- Mn$_{2}$C [No. 58]: MACE-MPA-0 (machine-learned potential) volume per atom 9 Å^3/atom
- CsNaSe [No. 187]: r2SCAN+D3(BJ) volume per atom 35 Å^3/atom; vs lab value: CsNaSe (P4/nmm): volume = 33.56 Å³/atom (diffraction)